Simulation summary

## Cd2SSe (P3m1, #156)
PET-MAD-S 1.6 (machine-learned potential) results
volume: 27.0 Å³/atom

## In6IrSi2O8 (Fm-3m, #225)
PBEsol results
remark: doubtful
density of states N(E) averaged over approximately EF ± 0.4 eV: 0.141 states/eV per atom

## ZrSi2O6 (C222, #21)
PBE results
lattice parameter a: 5.211 Å
lattice parameter b: 9.974 Å
lattice parameter c: 6.042 Å
crystal density: 2.574 g cm⁻³
average nearest-neighbor distance: 1.667 Å
shortest Si–neighbor distance in the first coordination shell: 1.627 Å

## Heusler Co2MnGa (Fm-3m)
PBE results
net magnetization: 1.02 Bohr magnetons per atom
measured: saturation moment per atom = 1.01 μB (cubic Heusler)

## TaCrN2 (P-3m1)
PBEsol results
net magnetization: 0.00 Bohr magnetons per atom

## AlGaIn2Sb4 (Cm, #8)
MACE-MPA-0 (machine-learned potential) results
volume: 32.8 Å³/atom

## CoGe (Pm-3m, #221)
SevenNet-0 (machine-learned potential) results
volume: 12.4 Å³/atom

## SnSrNa2O4 (P-6m2, #187), uniaxially strained by +1.6% along [0001], zero transverse strain
GW (G₀W₀@PBE) results
calculated direct band gap: 2.690 eV

## YNaGe2O6 (P4/mmm, #123)
PBEsol results
lattice parameter a: 3.724 Å
lattice parameter c: 7.536 Å
crystal density: 5.611 g cm⁻³
average nearest-neighbor distance: 2.009 Å
shortest Na–neighbor distance in the first coordination shell: 2.633 Å
distance from sodium to the furthest atom in its first coordination sphere: 2.804 Å

## PtAu (P-6m2)
LDA results
remark: doubtful
density of states N(E) averaged over approximately EF ± 0.2 eV: 0.511 states/eV per atom

## Ru, +1.5% biaxial strain parallel to (10-10)
PET-OMAD-S (machine-learned potential) results
remark: without LO-TO splitting
ω_max(Γ): 230 cm^-1

## Ti3PtSiGe3 (Pm, #6), at the lattice parameters of PtNi3SiGe3
PBEsol results
density of states N(E) averaged over approximately EF ± 0.2 eV: 0.721 states/eV per atom

## CsKCl2 (R-3m), +0.5% biaxial strain in the (0001) plane
PBEsol results
volume: 35.6 Å³/atom

## NbOI2 (C2, #5), uniaxial strain ε = -2% along [001]
LDA results
remark: doubtful
energy difference ΔE with respect to the unstrained lattice: 3.184 meV/atom
uniaxial stress σ (positive in tension): -2.006 GPa

## GaRu2P (P21, #4), uniaxially strained by -3% along [001], zero transverse strain
PBEsol results
energy difference ΔE with respect to the unstrained lattice: 12.20 meV/atom
uniaxial stress σ (positive in tension): -9.609 GPa

## Ni3Ag (Cmmm)
EAM (force field) results
remark: without LO-TO splitting
ω_max(Γ): 276 cm^-1

## NiPt2Fe (P4/mmm, #123)
EAM (force field) results
volume: 12.7 Å³/atom

## Ru3IrSi4 (Pm, #6), at the lattice parameters of IrNi3Si4
PBEsol results
density of states N(E) averaged over approximately EF ± 0.2 eV: 0.610 states/eV per atom

## SnPbCd2S4 (Cmmm, #65)
PBEsol results
remark: without LO-TO splitting
ω_max(Γ): 257 cm^-1

## ZrSSe, nanosheet
HSE06 results
E_vac − E_CBM: 4.94 eV

## Cs3InI3Br3 (R3m), at 1 GPa
HSE06@PBE results
calculated direct band gap: 3.247 eV

## ZrHfSe2Te2, nanosheet
revPBE results
remark: doubtful
density of states N(E) averaged over approximately EF ± 0.2 eV: 0.172 states/eV per atom

## SnMg4SiO8 (C2/m, #12)
rigid-ion Morse (force field) results
G_VRH: 64.49 GPa
VRH Young's modulus: 168.7 GPa
Poisson's ratio (Hill): 0.308
polycrystalline longitudinal sound velocity: 7.575 km/s
S-wave velocity of the polycrystalline material: 3.988 km/s
ΘD (elastic): 599.1 K

## SnCuAu2 (P21/m, #11)
r2SCAN+D3(BJ) results
density of states N(E) averaged over approximately EF ± 0.2 eV: 0.269 states/eV per atom

## InYAl2N4 (P-42m), +1.5% biaxial strain in the (110) plane
PBE results
lattice parameter a: 4.729 Å
lattice parameter c: 4.973 Å
crystal density: 4.685 g cm⁻³
average nearest-neighbor distance: 2.024 Å
shortest Al–neighbor distance in the first coordination shell: 1.953 Å
distance from aluminum to the furthest atom in its first coordination sphere: 1.977 Å

## monoclinic Cr3Se4 (C2/m, #12), uniaxial strain ε = -1% along [010]
PBE results
lattice parameter a: 13.36 Å
lattice parameter b: 3.637 Å
lattice parameter c: 6.450 Å
crystal density: 5.621 g cm⁻³
average nearest-neighbor distance: 2.545 Å
shortest Se–neighbor distance in the first coordination shell: 2.499 Å
measured: Cr3Se4 (C2/m): b = 3.607 Å (diffraction, on the paper's own axes); unstrained Cr3Se4 (monoclinic, NiAs-related, C2/m): density = 5.818 g/cm³ (X-ray density, X-ray diffraction)

## Hf2Li6O7 (C2/c, #15), +3% biaxial strain parallel to (001)
PBE results
distance from lithium to the furthest atom in its first coordination sphere: 2.321 Å
strain along the (001) plane normal: -1.506 %

## rock salt CrN
PBE results
remark: not the ground state
crystal density: 6.053 g cm⁻³
average nearest-neighbor distance: 2.084 Å
lattice parameter a: 4.168 Å
average nearest-neighbor distance at the 6-coordinate Cr site: 2.084 Å
measured: density = 6.1 g/cm³ (NaCl type, X-ray density, X-ray powder diffraction), a = 4.14 Å (X-ray diffraction)

## SnCoN2 (P3m1, #156)
PBE results
enthalpy of formation: 0.46 eV atom⁻¹

## NiCr5Te6 (P-3m1, #164)
PBE results
enthalpy of formation: -0.05 eV atom⁻¹

## ZrHf2C3 (Cmmm, #65)
rev-vdW-DF2 results
calculated Eg: 0.00 eV

## ZrNiCu (P-62m), +1.5% uniaxial strain along [1-100]
PBE results
volume: 15.2 Å³/atom